DFT results

According to GW (G0W0@r2SCAN), CaNi(CO3)2 (R-3) has a theoretical smallest direct gap of 5.91 eV, a bandgap calculated with spin–orbit coupling (SOC) of 5.84 eV, an absolute energy difference between the majority- and minority-spin VBMs of 0.27 eV, an absolute energy difference between the majority- and minority-spin CBMs of 1.17 eV, a renormalisation factor Z at the valence-band maximum of 0.71 and a QP weight at the CBM of 0.71. According to HSE06, C10H9BrO2 (P-1) has a theoretical smallest direct gap of 2.89 eV and a bandgap calculated with spin–orbit coupling (SOC) of 2.81 eV. According to HSE06, KSnAs (P63mc) has a theoretical smallest direct gap of 0.92 eV, a bandgap calculated with spin–orbit coupling (SOC) of 0.87 eV and a theoretical lowest direct energy gap with spin–orbit effects of 0.89 eV. Experimentally, it has a band gap of 0.65 eV (powder, diffuse reflectance). At the HSE06 level, Zr3I2Br4 (P3m1) shows a theoretical smallest direct gap of 1.61 eV, a bandgap calculated with spin–orbit coupling (SOC) of 0.72 eV and a theoretical lowest direct energy gap with spin–orbit effects of 1.53 eV. At the HSE06 level, Ac2ZnTiO6 (P4mm) shows a theoretical smallest direct gap of 4.47 eV, a bandgap calculated with spin–orbit coupling (SOC) of 3.60 eV and a theoretical lowest direct energy gap with spin–orbit effects of 4.47 eV. According to HSE06, Ag2SO4 (Fd-3m) has a theoretical smallest direct gap of 2.83 eV and a bandgap calculated with spin–orbit coupling (SOC) of 2.76 eV. In the lab, Ag2SO4 (orthorhombic, Fddd) shows a band gap of 3.86 eV (powder, 300 K, UV-vis-NIR diffuse reflectance). At the HSE06 level, LiHg2Cl5 (P1) shows a theoretical smallest direct gap of 4.05 eV, a bandgap calculated with spin–orbit coupling (SOC) of 3.70 eV and a theoretical lowest direct energy gap with spin–orbit effects of 4.05 eV. At the HSE06 level, RbBeInF4 (P21/m) shows a theoretical smallest direct gap of 3.49 eV and a bandgap calculated with spin–orbit coupling (SOC) of 3.29 eV. According to HSE06, C14H12N2O4Pb (P-1) has a theoretical smallest direct gap of 3.59 eV, a bandgap calculated with spin–orbit coupling (SOC) of 3.47 eV and a theoretical lowest direct energy gap with spin–orbit effects of 3.54 eV. At the HSE06 level, TlPbGaF6 (P312) shows a theoretical smallest direct gap of 5.90 eV, a bandgap calculated with spin–orbit coupling (SOC) of 5.12 eV and a theoretical lowest direct energy gap with spin–orbit effects of 5.55 eV. At the HSE06 level, TlPbNdBr6 (P-31c) (remark: 4f levels left out) shows a theoretical smallest direct gap of 4.36 eV. According to HSE06, KBiTeO6 (P312) has a theoretical smallest direct gap of 3.18 eV, a bandgap calculated with spin–orbit coupling (SOC) of 3.10 eV and a theoretical lowest direct energy gap with spin–orbit effects of 3.20 eV. At the HSE06 level, SrZnAsBr (R-3m) shows a theoretical smallest direct gap of 1.35 eV and a bandgap calculated with spin–orbit coupling (SOC) of 1.26 eV. According to HSE06, BaHg2TcF8 (P-1) has a theoretical smallest direct gap of 4.13 eV. According to HSE06, BaLuCuTe2Se (Cmcm) has a theoretical smallest direct gap of 1.75 eV, a bandgap calculated with spin–orbit coupling (SOC) of 1.05 eV and a theoretical lowest direct energy gap with spin–orbit effects of 1.56 eV. At the HSE06 level, CsGaHfCl6 (P-31c) shows a theoretical smallest direct gap of 4.29 eV, a bandgap calculated with spin–orbit coupling (SOC) of 4.17 eV and a theoretical lowest direct energy gap with spin–orbit effects of 4.22 eV.